Simulation summary

As3Nb4O16P (P1) by PBEsol -> mixing enthalpy with respect to Pna21 AsNbO4 and Pna21 PNbO4 -3.413 meV atom⁻¹
C3Hf2N3Ti4 (P1), neutral interstitial H (H_i), 24-atom simulation cell, with respect to the elemental phases by PBEsol -> formation enthalpy 1.19 eV
MoSSe (P3m1) by PBE+D3(BJ) -> lattice constant a 3.211 angstrom, c-axis lattice parameter 24.81 angstrom [measured: MoSSe (P3m1): a = 3.25 Å (film, 1 layer, 13 K, STM height profile)]
hexagonal diamond (C) by GFN1-xTB (tight binding) -> shear modulus (VRH average) 513.4 GPa, E_Hill 1164 GPa, elastic stiffness constant C11 1258 GPa, elastic stiffness constant C12 215.2 GPa, elastic stiffness constant C13 94.82 GPa, elastic stiffness constant C33 1437 GPa [measured: C (cubic, Fd-3m): shear modulus = 532.23 GPa (298 K); C (diamond, Fd-3m): Young's modulus = 1000 GPa (type IIa)]
BiFSrTe2, neutral Bi-on-Sr antisite (BiSr) in a sheet, supercell size: 20 atoms by PBEsol (remark: doubtful) -> vacuum work function 4.36 eV
As3In4P (R3m), neutral As-site vacancy (VAs) (site 3 of 3), 32-atom simulation cell, with respect to the elemental phases by PBE (remark: doubtful: it includes the strain energy of another functional's geometry) -> formation enthalpy 1.93 eV
wurtzite AsIn (P63mc) by PBE -> average volume per atom 30.1 Å³ per atom [measured: AsIn (F-43m): volume = 27.79 Å³/atom (diffraction)]
rocksalt SnTe (Fm-3m) by r2SCAN -> bulk modulus 44 GPa [measured: bulk modulus = 43.5 GPa (cubic, 300 K)]